formula & symmetry & theory & volume [Å³ per atom] & expt. \\
\hline
orthorhombic ZrNiGe & Pnma & r2SCAN & 15.5 & - \\
rhombohedral Cd5SeS4 & R3m & r2SCAN & 26.1 & - \\
D019 Ti3In & P63/mmc & r2SCAN & 18.0 & - \\
orthorhombic Nb3B4 & Immm & r2SCAN & 10.5 & volume = 10.97 Å³/atom (diffraction) \\
rhombohedral Y5Pu3Se8 & R-3m & r2SCAN & 24.6 & - \\
tetragonal HfCuGe2 & P4/nmm & r2SCAN & 16.1 & - \\
tetragonal Zr4MnCu & P4/mcc & r2SCAN & 19.5 & - \\
cubic TiTc & Pm-3m & r2SCAN & 14.8 & volume = 15.04 Å³/atom (diffraction) \\
RbLaS2 & R-3m & r²SCAN+rVV10 & 30.4 & volume = 30.54 Å³/atom (293 K, diffraction) \\
tetragonal CaZrSb & P4/nmm & r2SCAN & 26.8 & - \\
rhombohedral Fe3Co2In3 & R3m & r2SCAN & 14.7 & - \\
Mg2B & P-3m1 & r2SCAN & 15.8 & - \\
La10Si8O3 & P6/mmm & r2SCAN & 23.3 & volume = 23.25 Å³/atom (298 K, diffraction) \\
monoclinic Hf2Ti3BN4 & C2/m & r2SCAN & 10.8 & - \\
monoclinic Ni2ZrGe & P21/c & r2SCAN & 14.3 & - \\
Li4Hg3Sb & Im-3m & r²SCAN+rVV10 & 18.3 & - \\